DFT results

Formula; Symmetry; Case; Functional; Remark; Result; experimental value
Na3ClI2; P-3m1, #164; -1.5% isotropic strain within the (0001) plane; DFT (PBE); -; "unit-cell parameter a 4.353 Å; cell parameter along the c axis 10.97 Å; ρ 3.303 g cm⁻³; ⟨dNN⟩ 3.071 Å; shortest I nearest-neighbour distance 3.192 Å; longest I bond length in the first coordination shell 3.195 Å"; -
WSSe; R3m, #160; -; PBE+D3(BJ); -; "unit-cell parameter a 3.220 Å; cell parameter along the c axis 18.62 Å; ρ 8.784 g cm⁻³; ⟨dNN⟩ 2.453 Å"; -
Au2Ag; P63/mmc; -; DFT (PBEsol); -; "unit-cell parameter a 4.642 Å; cell parameter along the c axis 5.509 Å; ρ 16.21 g cm⁻³; ⟨dNN⟩ 2.705 Å"; -
BiVO4; P-4m2, #115; -; DFT (PBE); -; "unit-cell parameter a 3.470 Å; cell parameter along the c axis 6.164 Å; ρ 7.247 g cm⁻³; ⟨dNN⟩ 2.043 Å"; BiVO4 (pucherite, Pbcn): density 6.69 g/cm³
SnSb2Te4; I-4m2, #119; uniaxial strain ε = -2% along [001]; DFT (PBEsol); -; "unit-cell parameter a 6.120 Å; cell parameter along the c axis 11.95 Å; ρ 6.474 g cm⁻³; ⟨dNN⟩ 3.010 Å; shortest Te nearest-neighbour distance 2.969 Å; longest Te bond length in the first coordination shell 3.061 Å"; unstrained SnSb2Te4 (trigonal, R-3m): density 6.493 g/cm³ (calculated from lattice parameters)
YCr6Ge6; P6/mmm, #191; -; DFT (PBEsol); -; "unit-cell parameter a 5.039 Å; cell parameter along the c axis 8.223 Å; ρ 7.684 g cm⁻³; ⟨dNN⟩ 2.545 Å; shortest Ge nearest-neighbour distance 2.516 Å; longest Ge bond length in the first coordination shell 3.173 Å"; a = 5.169, c = 8.279 Å (HfFe6Ge6-type, powder X-ray diffraction)
IrCoSi2; P2_1, #4; +2.4% isotropic strain within the (001) plane; DFT (PBEsol); -; "unit-cell parameter a 4.677 Å; lattice parameter b 4.709 Å; cell parameter along the c axis 4.463 Å; ρ 10.38 g cm⁻³; ⟨dNN⟩ 2.362 Å; shortest Co nearest-neighbour distance 2.306 Å"; -
TiSi2O6; C2, #5; -; DFT (PBE); -; "unit-cell parameter a 9.478 Å; lattice parameter b 5.056 Å; cell parameter along the c axis 5.773 Å; ρ 2.402 g cm⁻³; ⟨dNN⟩ 1.653 Å; interaxial angle β in the conventional cell 91.15 deg"; -
wurtzite MgO; -; P = 1.5 GPa; DFT (PBEsol); -; "unit-cell parameter a 3.478 Å; cell parameter along the c axis 4.177 Å; ρ 3.059 g cm⁻³; ⟨dNN⟩ 2.008 Å; shortest O nearest-neighbour distance 2.008 Å; longest O bond length in the first coordination shell 2.085 Å"; MgO (magnesia, Fm-3m) at ambient pressure: density 3.58 g/cm³
Cd3Hg2Zn2Te7; R3m, #160; -; DFT (PBE); -; "unit-cell parameter a 4.600 Å; cell parameter along the c axis 79.03 Å; ρ 6.061 g cm⁻³; ⟨dNN⟩ 2.793 Å; shortest Zn nearest-neighbour distance 2.675 Å; longest Zn bond length in the first coordination shell 2.770 Å"; -
low quartz (SiO2); -; P = 16 GPa; DFT (PBEsol); -; "unit-cell parameter a 4.463 Å; cell parameter along the c axis 5.160 Å; ρ 3.363 g cm⁻³; ⟨dNN⟩ 1.601 Å; shortest Si nearest-neighbour distance 1.601 Å; longest Si bond length in the first coordination shell 1.614 Å"; "SiO2 (low quartz (α quartz), P3121) at ambient pressure: a = 4.913, c = 5.405 Å; SiO2 (α-quartz, P3121) at ambient pressure: density 2.649 g/cm³ (293 K, X-ray density)"
EuOs4B4; P42/n; -; PBE+U; -; "unit-cell parameter a 7.626 Å; cell parameter along the c axis 4.017 Å"; -
Ag3In3Bi2; Pm, #6; -1% isotropic strain within the (001) plane; r2SCAN meta-GGA; -; "unit-cell parameter a 5.610 Å; lattice parameter b 4.508 Å; cell parameter along the c axis 8.040 Å; ρ 9.102 g cm⁻³; ⟨dNN⟩ 2.911 Å; shortest Ag nearest-neighbour distance 2.833 Å"; -
w-InN; -; -; DFT (PBEsol); -; "unit-cell parameter a 3.537 Å; cell parameter along the c axis 5.714 Å; ρ 6.911 g cm⁻³; ⟨dNN⟩ 2.156 Å"; a = 3.533, c = 5.692 Å, density 6810 kg/m³ (wurtzite, 300 K)
SrSnS3; R3m, #160; -; rev-vdW-DF2; -; "unit-cell parameter a 4.056 Å; cell parameter along the c axis 25.40 Å; ρ 4.165 g cm⁻³; ⟨dNN⟩ 2.762 Å; shortest Sr nearest-neighbour distance 2.821 Å; longest Sr bond length in the first coordination shell 3.098 Å"; -
Ba2PbHf3O9; P4/mmm, #123; P = 5 GPa; r2SCAN meta-GGA; -; "unit-cell parameter a 4.113 Å; cell parameter along the c axis 12.33 Å; ρ 9.243 g cm⁻³; ⟨dNN⟩ 2.222 Å; average of the 6 shortest interatomic distances from the Hf site 2.056 Å"; -
CdS; P6_3mc, #186; P = 1.5 GPa; DFT (PBE); -; "unit-cell parameter a 4.164 Å; cell parameter along the c axis 13.58 Å; ρ 4.707 g cm⁻³; ⟨dNN⟩ 2.548 Å; shortest S nearest-neighbour distance 2.547 Å; longest S bond length in the first coordination shell 2.550 Å"; CdS (phase not stated) at ambient pressure: density 4.82 g/cm³ (single crystal, hexagonal, class 6mm)
Sr2RuNbO6; P4/mmm, #123; P = 1.5 GPa; DFT (PBEsol); -; "unit-cell parameter a 5.591 Å; cell parameter along the c axis 3.942 Å; ρ 6.269 g cm⁻³; ⟨dNN⟩ 2.125 Å"; -
Ni2AlAs; Pmn2_1, #31; +0.8% isotropic strain within the (001) plane; DFT (PBE); -; "unit-cell parameter a 3.539 Å; lattice parameter b 5.436 Å; cell parameter along the c axis 5.677 Å; ρ 6.669 g cm⁻³; ⟨dNN⟩ 2.377 Å; shortest Al nearest-neighbour distance 2.401 Å"; -
Li3CoP2O8; P2_1/m, #11; -; PBE+U; -; "unit-cell parameter a 4.712 Å; lattice parameter b 5.895 Å; cell parameter along the c axis 10.16 Å; interaxial angle β in the conventional cell 90.10 deg"; -
KLaTi2O6; I-42m, #121; -; DFT (PBEsol); -; "unit-cell parameter a 5.466 Å; cell parameter along the c axis 7.851 Å; ρ 5.234 g cm⁻³; ⟨dNN⟩ 2.079 Å"; -
LiTi3Se6; P-3m1, #164; -1.2% isotropic strain within the (0001) plane; PBE+D3(BJ); -; "unit-cell parameter a 3.472 Å; cell parameter along the c axis 18.23 Å; ρ 5.450 g cm⁻³; ⟨dNN⟩ 2.544 Å; shortest Ti nearest-neighbour distance 2.522 Å; longest Ti bond length in the first coordination shell 2.573 Å"; -
Ti2MnNb6O21; Cm, #8; -; PBE+U; -; "unit-cell parameter a 20.56 Å; lattice parameter b 3.852 Å; cell parameter along the c axis 12.11 Å; interaxial angle β in the conventional cell 120.3 deg"; -
Zr2VN3; C2/m, #12; +1% isotropic strain within the (001) plane; DFT (PBEsol); -; "unit-cell parameter a 13.61 Å; lattice parameter b 3.183 Å; cell parameter along the c axis 3.176 Å; ρ 6.837 g cm⁻³; ⟨dNN⟩ 2.140 Å; shortest N nearest-neighbour distance 2.112 Å"; -
ErZn5; P6/mmm, #191; uniaxial strain ε = -0.5% along [0001]; DFT (PBE); doubtful: the cells may be in different spin or electronic states, so their differences needn't come from the stated change; "unit-cell parameter a 5.345 Å; ρ 7.871 g cm⁻³; ⟨dNN⟩ 2.691 Å; shortest Er nearest-neighbour distance 3.086 Å; longest Er bond length in the first coordination shell 3.403 Å; average transverse strain 0.010 %"; unstrained ErZn5 (P6/mmm): a = 5.388, c = 4.185 Å (diffraction)
TlGaS2; P-6m2, #187; -; PBE+D3(BJ); -; "unit-cell parameter a 3.779 Å; cell parameter along the c axis 15.87 Å; ρ 5.722 g cm⁻³; ⟨dNN⟩ 2.484 Å"; TlGaS2 (C2/c): density 5.72 g/cm³ (single crystal, 293 K)
cubic perovskite LaCrO3; -; -; DFT (PBEsol); not the ground state; "unit-cell parameter a 3.851 Å; ρ 6.946 g cm⁻³; ⟨dNN⟩ 2.085 Å"; "a = 3.9 Å (diffraction); LaCrO3 (Pnma): density 6770 kg/m³ (298 K, theoretical density from lattice constants)"
KVW2O8; Imma, #74; -; PBE+U; -; "unit-cell parameter a 7.332 Å; lattice parameter b 8.262 Å; cell parameter along the c axis 10.07 Å"; -
Zr3TiPt4Si4; Pm; -; r2SCAN meta-GGA; -; "unit-cell parameter a 6.570 Å; lattice parameter b 3.883 Å; cell parameter along the c axis 7.513 Å; ρ 10.52 g cm⁻³; ⟨dNN⟩ 2.546 Å; interaxial angle β in the conventional cell 90.17 deg"; -
InSe; -; sheet; DFT (PBEsol); -; "unit-cell parameter a 4.018 Å; lattice parameter b 11.08 Å; ⟨dNN⟩ 2.650 Å; thickness excluding van der Waals radii 3.373 Å"; -
HfZr3O8; I-42m, #121; -; DFT (PBE); -; "unit-cell parameter a 5.111 Å; cell parameter along the c axis 10.54 Å; ρ 7.000 g cm⁻³; ⟨dNN⟩ 2.072 Å; shortest Hf nearest-neighbour distance 2.063 Å; longest Hf bond length in the first coordination shell 2.063 Å"; -
SmCo2Ge2; I4/mmm, #139; -1.6% isotropic strain within the (001) plane; DFT (PBEsol); -; "unit-cell parameter a 3.871 Å; cell parameter along the c axis 10.43 Å; ρ 8.787 g cm⁻³; ⟨dNN⟩ 2.451 Å; shortest Co nearest-neighbour distance 2.298 Å; longest Co bond length in the first coordination shell 2.298 Å"; unstrained SmCo2Ge2 (I4/mmm): a = 4.01, c = 10.12 Å (powder X-ray diffraction)